{"formula": "SrZnB₂O₅", "sg": "C2, monoclinic", "xc": "r²SCAN", "density [g/cm³]": 3.98, "energy above competing phases [meV/atom]": 18, "cohesive energy [eV/atom]": 5.90}
{"formula": "Pm₁₅ScSe₈O₄₈", "sg": "P1, triclinic", "xc": "HSE06", "remark": "4f levels left out", "computed band gap with spin-orbit coupling [eV]": 4.79}
{"formula": "TlAsSe₃", "sg": "P2₁, monoclinic", "xc": "r2SCAN+rVV10", "density [g/cm³]": 5.91, "energy above competing phases [meV/atom]": 25, "cohesive energy [eV/atom]": 2.91}
{"formula": "AgCuZnGeTe₄", "sg": "I4̄, tetragonal", "case": "(102) face", "xc": "r²SCAN", "surface energy [J/m2]": 0.33}
{"formula": "TiGeO4", "sg": "Cmmm", "case": "(110) surface", "xc": "r²SCAN", "surface energy [J/m2]": 1.05}
{"formula": "Ti₃N₂", "sg": "R3̄c, rhombohedral", "xc": "r²SCAN", "net magnetic moment [μB/atom]": 0.00}
{"formula": "Sc2SiSe", "sg": "I41/amd", "case": "(001) surface", "xc": "r2SCAN+rVV10", "work function [eV]": 4.20}
{"formula": "Ru₂B₃", "sg": "P6₃/mmc, hexagonal", "case": "(101̄0) face", "xc": "LDA", "work function [eV]": 5.34}
{"formula": "BaAg₂F₄", "sg": "I4₁/a, tetragonal", "xc": "r²SCAN", "bulk modulus [GPa]": 41}
{"formula": "Fe5NiGa6", "sg": "Cmmm", "xc": "r²SCAN", "energy of the cheapest swap of two unlike atoms [eV]": -0.13}
{"formula": "Li₃CrO₄", "sg": "Pmn2₁, orthorhombic", "case": "(010) face", "xc": "r2SCAN+U", "adsorption energy of H on an anion [eV]": -0.55}
{"formula": "WAl₃₁Bi₁₆P₁₆", "sg": "C2, monoclinic", "xc": "r2SCAN+rVV10", "remark": "the magnetic order is undecided", "largest atomic moment [μB]": 0.55, "magnetisation [T]": 0.01, "lead of parallel spins over the best other order [meV per magnetic atom]": 0.0}
{"formula": "InHf₄N₃", "sg": "P6₃/mmc, hexagonal", "xc": "LDA", "density [g/cm³]": 13.36, "energy above competing phases [meV/atom]": -2, "states at Fermi level [per eV per atom]": 0.23}
{"formula": "1T-TiTe₂", "sg": "P3̄m1, trigonal", "xc": "r2SCAN+D4", "bulk modulus [GPa]": 27, "measured": "bulk modulus 28.6 GPa (1T, CdI2-type trigonal, powder, high-pressure synchrotron XRD)"}
{"formula": "SrZnBi₂", "sg": "I4/mmm, tetragonal", "case": "(112) face", "xc": "r2SCAN+rVV10", "surface energy [J/m2]": 0.70}
{"formula": "CaMnSi₂O₆", "sg": "C2/c, monoclinic", "case": "(221̄) face", "xc": "r2SCAN+U", "surface energy [J/m2]": 1.09}
{"formula": "Zr₄SiC₂", "sg": "P6₃/mmc, hexagonal", "case": "(0001) face", "xc": "RPBE", "adsorption energy of whole NH3 in RPBE [eV]": -0.63}
{"formula": "α-LiFeO2-type LiInO₂", "case": "(101) face", "xc": "r²SCAN", "surface energy [J/m2]": 0.94}
{"formula": "Cs3Tb2Br9", "sg": "R-3c", "case": "(21-31) surface", "xc": "r2SCAN+rVV10", "surface energy [J/m2]": 0.21}
{"formula": "CsCu5S3", "sg": "Pmma", "case": "(111) surface", "xc": "r²SCAN", "surface energy [J/m2]": 0.35}
{"formula": "YAgSn", "sg": "P6̄2m, hexagonal", "xc": "r²SCAN", "density [g/cm³]": 7.40, "energy above competing phases [meV/atom]": 19, "cohesive energy [eV/atom]": 4.06, "states at Fermi level [per eV per atom]": 0.14}
{"formula": "Zr₄Zn₃", "sg": "P6/mmm, hexagonal", "case": "(101̄1) face", "xc": "r²SCAN", "work function [eV]": 3.55}
{"formula": "LiGeTaO₅", "sg": "P2₁/c, monoclinic", "xc": "r²SCAN", "shear modulus [GPa]": 58, "Young's modulus [GPa]": 148}
{"formula": "TiHCl", "sg": "R-3m", "xc": "r²SCAN", "elongation of the equilibrium shape": 1, "share of the equilibrium shape on its main form of face [%]": 90}
{"formula": "V₅Ga₂C₃", "sg": "R3̄m, rhombohedral", "case": "(011̄8) face", "xc": "r²SCAN", "work function [eV]": 3.79}
{"formula": "Li2HfI6", "sg": "R-3", "xc": "HSE06", "computed least direct gap [eV]": 3.16}
{"formula": "Zr₅C₄", "sg": "R3̄m, rhombohedral", "case": "(0001) face", "xc": "r²SCAN", "work function [eV]": 3.66}
{"formula": "HfTi2Ge", "sg": "Cmcm", "case": "(111) surface", "xc": "PBEsol", "surface energy [J/m2]": 2.19}
{"formula": "SrMg4Ag2", "sg": "P42/mnm", "xc": "r²SCAN", "density [g/cm³]": 4.01, "energy above competing phases [meV/atom]": -16, "cohesive energy [eV/atom]": 2.26, "states at Fermi level [per eV per atom]": 0.40}
{"formula": "Hf5ZrN5", "sg": "C2/m", "case": "interstitial Fe", "xc": "r²SCAN", "binding energy of one added Fe atom [eV]": -3.14, "volume that one added Fe atom takes up [Å³]": 12.0, "change of the cell's net moment with one Fe atom added [μB]": 0.00}
{"formula": "YbCu4Ga8", "sg": "I4/mmm", "xc": "r²SCAN", "surface energy of the lowest termination of the easiest face [J/m²]": 0.68, "work function of the lowest termination of the easiest face [eV]": 4.04}
{"formula": "Nb₂Se₃", "sg": "P2₁/m, monoclinic", "xc": "r²SCAN", "mean surface energy of the equilibrium shape [J/m²]": 0.30, "share of the equilibrium shape on its main form of face [%]": 66, "flatness of the equilibrium shape": 3.83, "elongation of the equilibrium shape": 1.02, "sphericity of the equilibrium shape": 0.65, "formation energy of a 5 nm particle [eV per atom]": -0.929}